First-principles data

At the MEAM (force field) level, the (110) surface plane of α-Fe (5.9 Å thick film) shows a surface formation energy of 2.35 J/m². In the lab, Fe (α (bcc), Im-3m) shows a mean surface energy of 2.2 J/m².
According to hybrid DFT (HSE06), a neutral Ta vacancy (next to 2 As and 4 P) in Ta3MoAsP3 (space group Amm2) (24-atom cell) has an electronic DOS in a window of about ±0.4 eV centered on the Fermi energy of 0.309 states/eV per atom.
According to hybrid DFT (HSE06), the (10-11) surface of Ta6Al7 (space group R-3m) (8.7 Å film) (remark: doubtful: it includes the strain energy of another functional's geometry) has a surface formation energy of 2.13 J/m².
At the hybrid DFT (HSE06) level, ordered CdSe$_{0.6}$Te$_{0.4}$ (space group No. 160) shows a calculated energy gap of 0.98 eV. Experiment gives CdSe0.6Te0.4 (hexagonal, P63mc) a band gap of 1.55 eV (film, optical absorption).
At the rev-vdW-DF2 level, ordered PtS$_{0.5}$SeTe$_{0.5}$ (space group No. 6) shows an electronic DOS in a window of about ±0.4 eV centered on the Fermi energy of 0.261 states/eV per atom.
At the PET-MAD-S 1.6 (machine-learned potential) level, the point defect Pb$_\text{In}$ (next to 5 In and 6 Pd) in PdIn (space group No. 12) (1/15 substitution) shows a substitutional energy of 0.70 eV.
At the DFT (PBEsol) level, Sr$_4$Cu$_3$AgZn$_2$ (space group No. 8) shows a Cu–neighbour distance averaged over the 3 closest atoms of 2.523 Å and an Ag–neighbour distance averaged over the 3 closest atoms of 2.751 Å.
At the r2SCAN+rVV10 level, Ti$_2$Ni$_3$ (space group No. 63) shows an E$_f$ of -0.42 eV per atom.